First-principles data

- cubic MoLi3Br6 (space group Fm-3m), at 15 GPa: PBEsol average DOS within approximately ±0.2 eV of the Fermi level 0.577 states/eV per atom
- trigonal MoHfSeTe3 (space group P3m1), +2% biaxial strain in the (0001) plane, other dimensions held: rev-vdW-DF2 average DOS within approximately ±0.2 eV of the Fermi level 0.240 states/eV per atom, strain-induced change in total energy 7.634 meV/atom, average in-plane stress (tensile positive) 2.477 GPa
- cubic MnAgRb2F6 (space group Fm-3m), +1.6% uniaxial strain along [111]: PBEsol average DOS within approximately ±0.2 eV of the Fermi level 0.216 states/eV per atom, spin polarization near EF 100 %, maximum site-projected spin moment 3.333 μB, strain-induced change in total energy 0.494 meV/atom, tension-positive uniaxial stress 0.646 GPa
- rock-salt lanthanum monosulphide: optB88-vdW average DOS within approximately ±0.2 eV of the Fermi level 0.490 states/eV per atom, mean Fermi velocity ⟨vF⟩ 8.350 10⁵ m/s, modulus of rigidity (Hill average) 36.64 GPa, Young's modulus E in the Hill approximation 96.13 GPa, elastic tensor component C11 206.1 GPa, elastic tensor component C12 24.68 GPa
- LaFeGe (space group P-62m), on the lattice of ScFeGe: PW91 average DOS within approximately ±0.2 eV of the Fermi level 1.189 states/eV per atom, spin polarization near EF -51.71 %, maximum site-projected spin moment 1.145 μB
- tetragonal Zn6MoV (space group P4/mmm): PBE average DOS within approximately ±0.2 eV of the Fermi level 0.310 states/eV per atom
- fcc platinum: PBE average DOS within approximately ±0.2 eV of the Fermi level 1.887 states/eV per atom, mean Fermi velocity ⟨vF⟩ 4.028 10⁵ m/s
- B2 RuAl (space group Pm-3m): PBE average DOS within approximately ±0.2 eV of the Fermi level 0.822 states/eV per atom, mean Fermi velocity ⟨vF⟩ 5.389 10⁵ m/s, modulus of rigidity (Hill average) 107.7 GPa, Young's modulus E in the Hill approximation 275.1 GPa, elastic tensor component C11 320.5 GPa, elastic tensor component C12 149.1 GPa [experiment: shear modulus = 106 GPa (polycrystal, experimental column of Table 8), Young's modulus = 271 GPa (polycrystal, experimental column of Table 8)]
- rhombohedral Pd3Co3Fe2 (space group R-3m), on the lattice of Fe2Co3Ni3: PBEsol average DOS within approximately ±0.2 eV of the Fermi level 0.993 states/eV per atom, spin polarization near EF -55.54 %, maximum site-projected spin moment 2.637 μB
- hexagonal CrHfN2 (space group P-6m2), on the lattice of HfTiN2: LDA average DOS within approximately ±0.2 eV of the Fermi level 0.493 states/eV per atom, spin polarization near EF 33.67 %, maximum site-projected spin moment 2.032 μB
- α-manganese monoarsenide: AM05 average DOS within approximately ±0.2 eV of the Fermi level 0.742 states/eV per atom, mean Fermi velocity ⟨vF⟩ 3.279 10⁵ m/s, spin polarization near EF -16.38 %, maximum site-projected spin moment 2.439 μB [experiment: ordered moment = 3.4 μB (NiAs type, for Mn)]
- Ti4CrFe2Ni (space group R3m): PBE average DOS within approximately ±0.2 eV of the Fermi level 0.721 states/eV per atom